Sc$_{2}$YN$_{3}$ in I4/mmm, tetragonal was studied in DFT-r2SCAN (remark: doubtful: it includes the strain energy of another functional's geometry), where its formation energy equals -2.1 eV/atom.

Within MACE-MPA-0 (machine-learned potential), Hg7SSe6 in Imm2 (remark: without LO-TO splitting) is found to have a highest zone-center phonon of 221 cm-1.

Sr$_{3}$CdF$_{8}$ in Pm-3m, cubic was studied in DFT-PBE, where its calculated smallest direct gap equals 4.836 eV.

MgZn$_{4}$O$_{5}$ in R3m, rhombohedral was studied in MACE-MPA-0+D3(BJ) (machine-learned potential), where its elastic constant C44 equals 35.59 GPa, its Poisson's ratio (Hill average) equals 0.361, its longitudinal speed of sound in a polycrystal equals 6.170 km/s, its transverse speed of sound in a polycrystal equals 2.876 km/s and its elastic Debye temperature equals 419.8 K.

Pt$_{2}$GeSi in P2$_{1}$/m, monoclinic (+3% biaxial strain in the (010) plane) was studied in DFT-PBE, where its volume equals 17 Å³/atom.

Mg$_{2}$In$_{2}$O$_{5}$ in P6$_{3}$/mmc, hexagonal was studied in RPBE (remark: doubtful: it includes the strain energy of another functional's geometry), where its formation energy equals -1.9 eV/atom.

CaTiO$_{2}$Se in Amm2, orthorhombic was studied in CHGNet 0.3.0 (machine-learned potential), where its volume equals 17 Å³/atom.

SnReSSe$_{3}$ in P3m1, trigonal (-2% biaxial strain in the (0001) plane) was studied in PBE+D3(BJ), where its density of states within about 0.2 eV of the Fermi level equals 0.632 states/eV per atom, its energy relative to the unstrained cell equals 7.441 meV/atom and its mean in-plane stress, positive in tension equals -2.730 GPa.

Li₂PdI₆ in I4/mmm, tetragonal was studied in DFT-PBE, where its volume equals 36 Å³/atom.

Within DFT-PBEsol, FeNiB in Fmmm, orthorhombic (-1.5% biaxial strain in the (100) plane, other dimensions held) is found to have a mean distance to the nearest neighbour of 2.092 Å, a shortest distance from Ni to its first shell of neighbours of 2.086 Å and a longest distance from Ni to its first shell of neighbours of 2.086 Å.

Ti$_{3}$Al (trititanium aluminide) in P6$_{3}$/mmc, hexagonal (-0.5% uniaxial strain along [0001]) was studied in WC, where its volume equals 16 Å³/atom. Experiment gives unstrained Ti3Al (P63/mmc) a volume of 16.72 Å³/atom (300 K, diffraction).

Within DFT-r2SCAN, Pb$_{2}$HfZrO$_{6}$ in I4mm, tetragonal (+2% biaxial strain in the (110) plane, other dimensions held) is found to have a mean distance to the nearest neighbour of 2.139 Å, a shortest distance from Hf to its first shell of neighbours of 1.968 Å and a longest distance from Hf to its first shell of neighbours of 2.318 Å.

Within DFT-PBEsol, InGa2PAs2 in P3m1 is found to have a calculated smallest direct gap of 0.176 eV.

Within DFT-PBEsol, Zn$_{2}$SiGeP$_{4}$ in Pc, monoclinic is found to have a volume of 19 Å³/atom.

CrNbC in P2/m, monoclinic was studied in PET-OMat-S (machine-learned potential), where its bulk modulus equals 224 GPa.

Sc$_{2}$GaAlS$_{6}$ in R3, rhombohedral (-1% uniaxial strain along [0001]) was studied in DFT-PBEsol, where its mean transverse strain equals 0.274 %.

W$_{4}$FeNiB$_{4}$ in C2/m, monoclinic was studied in DFT-PBEsol, where its density of states within about 0.2 eV of the Fermi level equals 0.385 states/eV per atom.

Within DFT-PBE, Mg$_{2}$Cd$_{6}$S$_{3}$Se$_{5}$ in Cm, monoclinic (+1% biaxial strain in the (001) plane) is found to have an electron effective mass of 0.11 m_e.

Sc$_{4}$HfZrSi$_{2}$O$_{14}$ in Cm, monoclinic was studied in SevenNet-l3i5 (machine-learned potential), where its formation energy equals -3.3 eV/atom.

Within DFT-PBE, Hf$_{5}$TaC$_{4}$ in P3m1, trigonal is found to have a volume of 15 Å³/atom.

Zr$_{4}$HfN$_{5}$ in R-3m, rhombohedral was studied in DFT-PBEsol, where its formation energy equals -2.0 eV/atom.

Within DFT (LDA), ReSSe in P-1, triclinic is found to have a calculated band gap of 1.1 eV. Measurements on ReSSe (alloy, P-1) find an optical gap of 1.39 eV (exciton peak in optical absorption).

Within MACE-MPA-0 (machine-learned potential), BiCoO2S in P4mm is found to have a lowest optical phonon at the zone centre (negative if imaginary) of 89.15 cm⁻¹.

Sr$_{5}$As$_{3}$H in P6$_{3}$/mcm, hexagonal was studied in DFT-PBEsol, where its volume equals 27 Å³/atom. In the lab, it shows a volume of 27.93 Å³/atom (diffraction).

GaAl in C2/m (+1% biaxial strain in the (001) plane) was studied in DFT-r2SCAN, where its lattice constant a equals 9.722 Å, its lattice constant b equals 2.952 Å, its lattice constant c equals 4.766 Å, its density equals 4.794 g/cm³, its mean distance to the nearest neighbour equals 2.794 Å and its shortest distance from Al to its first shell of neighbours equals 2.794 Å.

Within vdW-DF-cx, Pd$_{6}$Si$_{2}$Ge in P-6, hexagonal (remark: doubtful: it includes the strain energy of another functional's geometry) is found to have a formation energy of -0.6 eV/atom.

C1 Mo1 N1 Ti2 W1 in Imm2 (+1.5% biaxial strain in (001), no Poisson relaxation) was studied in DFT (LDA), where its density of states within about 0.2 eV of the Fermi level equals 0.849 states/eV per atom.

Within DFT-PBE, TbMnHgIn3 in Cmcm is found to have a formation energy of -0.1 eV/atom.

Within r²SCANh, Hf3TiO8 in C222 (+2% biaxial strain in the (001) plane) is found to have a calculated band gap of 4.3 eV.

Within MACE-MPA-0 (machine-learned potential), In$_{4}$Ga$_{3}$AlN$_{8}$ in P-4, tetragonal (+3% biaxial strain in the (001) plane) is found to have a volume of 14 Å³/atom.

TiNbSi$_{2}$ in Immm, orthorhombic (-1.2% uniaxial strain along [010]) was studied in DFT-PBEsol (remark: without LO-TO splitting), where its highest zone-center phonon equals 387 cm-1.

Within DFT-PBEsol, thortveitite-type In2Ge2O7 in C2/m (+3% biaxial strain in the (001) plane, other dimensions held) is found to have a mean in-plane stress, positive in tension of 8.312 GPa.